DFT results

[PBE] orthorhombic ordered Zr0.5Ti0.5Si [Pmmm], at a pressure of 6 GPa: longest Si bond length in the first coordination shell = 2.891 angstrom, volumetric strain = -4.776 %
[PBEsol] rhombohedral scandium orthoaluminate [R32], biaxial ε∥ = +0.75%, (11-20) plane: V/N = 10 Å3/atom [observed: unstrained ScAlO3 (Pnma): volume = 9.30 Å³/atom (293 K, diffraction)]
[EAM (force field)] orthorhombic Pb4Pd [Ccce]: V/N = 29 Å3/atom
[PBE] orthorhombic hafnium orthosilicate [Cmmm], biaxial ε∥ = -1%, (001) plane: longest Hf bond length in the first coordination shell = 2.085 angstrom, relative change in the (001) interplanar spacing = 0.665 %
[PBE] trigonal Mn2CaPAs [P3m1], at a pressure of 4 GPa: magnetic moment per atom = 0.0 μB per atom
[PBE] monoclinic MnCr2P3 [Pm]: V/N = 12 Å3/atom
[PBE] tetragonal Ca2Na4CS2 [P4/mmm]: lowest optical phonon frequency at Γ (imaginary shown as negative) = -147.7 1/cm
[LDA] GeSe2 [Fdd2], +2.25% biaxial strain in the (001) plane, other dimensions held: computed band-gap energy = 1.1 eV [observed: unstrained GeSe2 (amorphous): optical gap = 2.2 eV (optical absorption)]
[HSE06@PBE] orthorhombic ordered Ba0.5Sr0.5ZrO3 [Cmmm]: computed band-gap energy = 5.0 eV
[PBEsol] jacutingaite (HgPt2Se3): E_f = -0.4 eV/atom
[PET-OMAD-S (machine-learned potential)] HgSiCSe, two-dimensional crystal, ε_biax = +6% in plane: lowest optical phonon frequency at Γ (imaginary shown as negative) = 55.63 1/cm
[PBEsol] orthorhombic ordered Ge0.8Si0.2 [Imma], +3% biaxial strain parallel to (001), zero out-of-plane strain: ⟨σ∥⟩ (tension positive) = 4.406 GPa
[PBEsol] orthorhombic Mg3PAs [Cmme], uniaxial ε_[001] = +2.4%, ε⊥ = 0: computed minimum direct band gap = 0.541 eV
[SevenNet-0 (machine-learned potential)] Ge4S5Se3 [Cm]: G_VRH = 20.08 GPa, VRH Young's modulus = 51.04 GPa, νH = 0.271, speed of sound (longitudinal, polycrystalline) = 3.813 km s⁻¹, vt (polycrystal) = 2.138 km s⁻¹, elastic Debye temperature θD = 254.1 K
[SevenNet-0 (machine-learned potential)] hexagonal CrMo3N4 [P-6m2], biaxial ε∥ = -0.8%, (0001) plane: V/N = 10 Å3/atom
[PBE+D3(BJ)] trigonal Nb3WS7Se [P3m1]: cell length a = 3.276 angstrom, c-axis length = 24.13 angstrom, density ρ = 5.672 g/cm3, mean distance to the closest neighbouring atom = 2.460 angstrom, shortest S–neighbor distance in the first coordination shell = 2.432 angstrom, longest S bond length in the first coordination shell = 2.462 angstrom